Lattice constant a: calculated and measured

alpha-KTe: calculated: r2SCAN meta-GGA 9.565 Å; DFT (PBEsol) 9.493 Å | expt.: 9.664 Å (diffraction)
PICl6 (P-421m): calculated: HSE06+D3 9.659 Å | expt.: 9.26 Å (crystal structure determination)
CeIrGe3 (I4mm): calculated: DFT (PBEsol) 4.371 Å | expt.: 4.401 Å (BaNiSn3 type); 4.409 Å
HfAu (P4/nmm): calculated: HSE06 hybrid DFT 3.441 Å; PBE0 3.486 Å; r2SCAN meta-GGA 3.485 Å; MS2 3.452 Å; r2SCAN+D4 3.483 Å; DFT (PBEsol) 3.462 Å; vdW-DF-cx 3.465 Å; revPBE+D3 3.458 Å | expt.: 3.46 Å (TiCu type (B11))
Be3P2 (Ia-3): calculated: r2SCAN meta-GGA 10.2 Å | expt.: 10.15 Å
elpasolite Cs2KCuF6: calculated: HSE06 hybrid DFT 9.026 Å; r2SCAN meta-GGA 8.947 Å | expt.: 8.894 Å (diffraction)
Nd2O2Te (I4/mmm): calculated: DFT (PBEsol) 3.96 Å | expt.: 4.031 Å (X-ray diffraction); 4.029 Å (powder X-ray diffraction)
SrMn2Ge2 (I4/mmm): calculated: r2SCAN meta-GGA 4.336 Å | expt.: 4.3 Å; 4.305 Å (295 K, powder X-ray diffraction)
NaInSe2 (R-3m): calculated: PBE0 3.992 Å; r2SCAN+D3 3.973 Å; HSE06 hybrid DFT 3.991 Å; DFT-LDA 3.928 Å; DFT (PBEsol) 3.972 Å; DFT (PBE) 4.038 Å; HSEsol 3.953 Å; r2SCAN meta-GGA 3.996 Å | expt.: 3.972 Å (CsCl2I type)
CuCrS2 (R3m): calculated: r2SCAN meta-GGA 3.512 Å; DFT (PBE) 3.525 Å; DFT (PBEsol) 3.462 Å | expt.: 3.483 Å (rhombohedral); 3.48 Å (layered rhombohedral, ordered, hexagonal setting, powder X-ray diffraction); 3.481 Å (300 K, diffraction)
ScFe4P2 (P42/mnm): calculated: DFT (PBEsol) 6.795 Å; DFT (PBE) 6.867 Å; r2SCAN meta-GGA 7.207 Å | expt.: 6.962 Å (Fe4ZrSi2 type)
K2AlF5 (P4/mmm): calculated: r2SCAN meta-GGA 5.901 Å; DFT (PBEsol) 5.898 Å; HSE06 hybrid DFT 5.987 Å | expt.: 5.965 Å (diffraction)
Nb3Au (Pm-3n): calculated: HSE06 hybrid DFT 5.207 Å; DFT (PBEsol) 5.17 Å; PBE0 5.207 Å; DFT-LDA 5.139 Å; r2SCAN meta-GGA 5.214 Å; r2SCAN+D3 5.19 Å; PBE+D3 5.174 Å; rVV10 5.279 Å | expt.: 5.203 Å; 5.2 Å (experimental value quoted from earlier compilations); 5.21 Å (A15); 5.198 Å (diffraction)
spinel Na2WO4: calculated: DFT (PBE) 9.247 Å; PBE+U 9.251 Å; r2SCAN meta-GGA 9.089 Å; HSE06 hybrid DFT 9.148 Å; DFT (PBEsol) 9.12 Å; DFT-LDA 8.931 Å; BLYP 9.314 Å; r2SCANh 9.073 Å | expt.: 9.13 Å (298 K, time-of-flight neutron powder diffraction)
La2GeI2 (P-3m1): calculated: r2SCAN+D3(BJ) 4.478 Å | expt.: 4.45 Å; 4.451 Å (diffraction)
SmMn2Ge2 (I4/mmm): calculated: DFT (PBEsol) 3.931 Å | expt.: 4.064 Å (X-ray powder diffraction); 4.062 Å (tetragonal ThCr2Si2-type, 300 K, powder XRD)